We ran r2SCAN on MgRh$_4$Sn$_6$ (space group I-42m, no. 121) and found that its unscreened Drude plasma energy is 2.98 eV, its lowest principal unscreened plasma frequency is 2.20 eV, its lowest bulk plasmon energy is 14.98 eV, its solar-weighted absorptance of an optically thick sample is 52 %, its luminous transmittance of a 10 nm thick film is 23 % and its width of the hyperbolic region is 0.00 eV. When CaYbAt4 (space group P2/m) is calculated with r2SCAN+rVV10, the V$_{zz}$ at the Ca nucleus is -0.055 ×10²¹ V/m², the asymmetry parameter of the electric field gradient at Ca is 0.18, the magnitude of e²qQ/h at the Ca site is 0.054 MHz, the maximum calcium nuclear quadrupole resonance (NQR) frequency is 0.012 MHz, the V$_{zz}$ at the Yb nucleus is -0.43 ×10²¹ V/m² and the asymmetry parameter of the electric field gradient at Yb is 0.25. We ran r2SCAN+U on Sr$_3$Fe$_2$O$_4$Cl$_2$ (space group I4/mmm, no. 139) and found that its electron DOS effective mass is 4.9 m₀, its effective conduction band density of states (300 K) is 2.7e+20 per cm³, its energy separation to the next conduction band of the same spin is 0.02 eV, its effective mass of holes is 1.5 m₀, its hole DOS effective mass is 5.3 m₀ and its effective DOS N$_v$ (T = 300 K) is 3.1e+20 per cm³. We ran r2SCAN on YSc2Ni4Si4 (space group Immm) and found that its small-sphere absorption in water over the 400–700 nm range is 13 μm²/μm³ and its small-sphere absorption in water over the 700–1350 nm range is 4.3 μm²/μm³. When Zr$_5$CuZn$_4$ (space group P4/mmm, no. 123) is calculated with r2SCAN, the G-modulus is 40.3 GPa, the modulus of elasticity in tension is 108 GPa, the Poisson's coefficient ν is 0.34, the density ρ is 7.16 g/cm^3, the incompressibility K is 116 GPa and the elastic anisotropy index Aᵁ is 1.3. We ran r2SCAN+U on Ba$_2$FePtO$_6$ (space group R-3m, no. 166) and found that its B/G is 2.60, its longitudinal acoustic velocity is 5.07 km s⁻¹, its transverse sound velocity is 2.55 km s⁻¹, its average acoustic velocity is 2.86 km s⁻¹, its Debye temperature θ$_D$ is 356 K and its minimum lattice thermal conductivity is 0.99 W/(m·K). When CaAg$_4$Ga$_2$ (space group P4$_2$/mnm, no. 136) is calculated with r2SCAN, the L* is 86, the CIE a* is 2, the CIELAB b* (+ yellow, − blue) is 4 and the chroma in the CIE L*a*b* colour space is 5. When alpha-Hg$_3$S$_2$Cl$_2$ is calculated with r2SCAN+rVV10, the electron band mass is 0.37 m₀. We ran r2SCAN on K3ZnH5 (space group I4/mcm) and found that its m$_e$* in the ab plane is 1.1 m₀ and its electron effective mass along the c axis is 0.53 m₀. When C$_7$H$_4$OCl$_2$ (space group P2$_1$, no. 4) is calculated with r2SCAN+rVV10, the mean atomic volume is 12.1 A^3/atom. Experiment gives it a volume of 12.56 Å³/atom (120 K, diffraction). When Zr$_6$FeZn (space group C2/m, no. 12) is calculated with r2SCAN, the first-neighbor distance r(Zr–Fe) is 2.47 angstrom and the first-neighbor distance r(Zr–Zn) is 2.89 angstrom. When Ta4MoSe9S (space group R3m) is calculated with r2SCAN+rVV10, the average partial charge on tantalum by Bader partitioning is 1.66 e, the average partial charge on molybdenum by Bader partitioning is 1.10 e, the average partial charge on selenium by Bader partitioning is -0.75 e and the average partial charge on sulfur by Bader partitioning is -0.98 e.